Calculated properties

Calculations on LiSbZr₂O₆ [P4/mmm] with MACE-MPA-0 (machine-learned potential) yield a volume of 14.3 Å³/atom.
Calculations on orthorhombic dicalcium stannide with GGA-PBE yield a volume of 32.0 Å³/atom.
Calculations on MoWTa [Fmm2] with EAM (force field) yield a volume of 16.4 Å³/atom.
With PET-OMAD-S (machine-learned potential), we obtain for strontium hafnate [P4mm] a volume of 13.8 Å³/atom.
Calculations on Si7Ge3Sn4 [R3m] with GGA-PBEsol yield a volume of 24.3 Å³/atom.
With PBE+D3(BJ), we obtain for cadmium telluride a volume of 35.2 Å³/atom. Experiment gives it a volume of 34.01 Å³/atom (diffraction).
Calculations on NbTaLi₂O₆ [R3̄] with PET-OMAD-S (machine-learned potential) yield a volume of 10.6 Å³/atom.
Calculations on Hf5Si3 [P63/mcm] with MACE-MPA-0 (machine-learned potential) yield a volume of 18.3 Å³/atom.
With LDA, we obtain for AlIn₄P₂Sb₃ [Imm2] ((001) in-plane biaxial strain of +0.5%) a volume of 29.2 Å³/atom.
With GGA-PBE, we obtain for Ru₂Pb₂N₃F₃ [Fmm2] (remark: doubtful) a volume of 18.1 Å³/atom.
With GGA-PBEsol, we obtain for Sn₂GeSi [P2₁/m] a volume of 27.7 Å³/atom.
With GGA-PBEsol, we obtain for TiZrSr₂O₆ [P4/mmm] (external pressure of 3 GPa) a volume of 12.8 Å³/atom.